| Crystal | Space group | Case | Functional | Remark | Result | experimental value |
|---|---|---|---|---|---|---|
| Cd2ZnSSe2 | No. 8 | biaxially strained by -1% in the (100) plane | HSE06@PBE | doubtful: the k-mesh, or the interpolation on it, may be too coarse | computed band-gap energy 1.64 eV | - |
| Ti3CN2 | No. 11 | biaxially strained by -3% in the (001) plane | PET-OMat-S (machine-learned potential) | - | strain energy 31.19 meV/atom; average in-plane stress (tensile positive) -17.71 GPa | - |
| Mn3Fe5 | No. 35 | - | MEAM (force field) | - | polycrystalline shear modulus in the Voigt-Reuss-Hill approximation 69.56 GPa; Hill-averaged Young's modulus 182.2 GPa; Poisson's ratio (Hill) 0.309; polycrystalline longitudinal sound velocity 5.718 km s⁻¹; vt (polycrystal) 3.003 km s⁻¹; elastic Debye temperature θD 437.4 K | - |
| Ge3Si | R3m | -1.5% biaxial strain in the (0001) plane | DFT (LDA) | - | computed smallest valence-to-conduction band gap at the same k-point 0.740 eV | - |
| PbNbO3 | No. 221 | - | r²SCAN+rVV10 | - | D(E) averaged from about 0.2 eV below to about 0.2 eV above EF 0.393 states/eV per atom | - |
| Pb3SnTe4 | P4/mmm | - | revPBE | - | computed smallest valence-to-conduction band gap at the same k-point 0.486 eV | - |
| 3R-WS2 | - | under uniaxial strain of +0.8% in the [11-20] direction | PBE+D3(BJ) | without LO-TO splitting | highest Γ-point phonon frequency 430 1/cm | unstrained WS2 (P63/mmc): highest zone-centre phonon = 438.3 cm⁻¹ (powder, 300 K, infrared reflectance) |
| ordered InP0.25As0.75 | No. 160 | - | LAK | doubtful: it includes the strain energy of another functional's geometry | formation energy from the elements -0.43 eV/atom | - |